HSE06 predicts that Ga2Te5 [I4/m] (under uniaxial strain of +2.4% in the [001] direction, other dimensions fixed) has a theoretical band gap of 1.64 eV. When Ga2Te5 (I4/m) is measured, the smallest direct gap is 1.36 eV (film, optical absorption corrected for scattering).

SCAN+rVV10 predicts that CaMn2Sn2 [I4/mmm] has a net magnetic moment of 0.00 μB/atom.

SevenNet-l3i5 (machine-learned potential) gives Nb4InC2Te [P-6m2] a formation energy of -0.45 eV/atom.

r2SCAN predicts that In2GaAlS4 [I-4] (remark: without LO-TO splitting) has a highest zone-center phonon frequency of 441 cm-1.

MACE-MPA-0 (machine-learned potential) predicts that Cd2Zn3Te5 [I-4m2] (shear strain of +2.4% between the [100] and [001] directions) has a lowest optical phonon at the zone centre (negative if imaginary) of 30.32 cm⁻¹.

r2SCAN+rVV10 predicts that RuNO2F6 [Cmmm] (P = 3 GPa) has a largest spin moment on one atom of 1.808 μB.

r2SCAN-L gives TiMoCAs [P63mc] a formation energy of -0.61 eV/atom.

PBEsol predicts that La2PTe [P4/mmm] has a density of states within about 0.2 eV of the Fermi level of 0.394 states/eV per atom, a mean Fermi velocity of 6.578 10⁵ m/s, a shear modulus (Hill average) of 38.18 GPa, a Young's modulus (Hill average) of 97.11 GPa, an elastic constant C11 of 120.5 GPa and an elastic constant C12 of 73.56 GPa.

r2SCAN gives TaN [I41md] (biaxially strained by +2.4% in the (001) plane) a volume of 11.2 Å³/atom. Measurements on unstrained TaN (P6/mmm) find a volume of 11.31 Å³/atom (diffraction).

r2SCAN+D3(BJ) predicts that Ba2SrCaTe4 [Cmmm] has a hole mass (harmonic mean over directions) of 0.385 m_e and an energy of mixing from Ba3CaTe4 and Sr3CaTe4 in the Cmmm structure of 29.14 meV/atom.

PBEsol gives Ca3Al [Pm-3m] (remark: doubtful) a density of states within about 0.2 eV of the Fermi level of 1.414 states/eV per atom.

r2SCAN+D4 predicts that Na3AuTe2 [R-3c] has a theoretical band gap of 2.37 eV.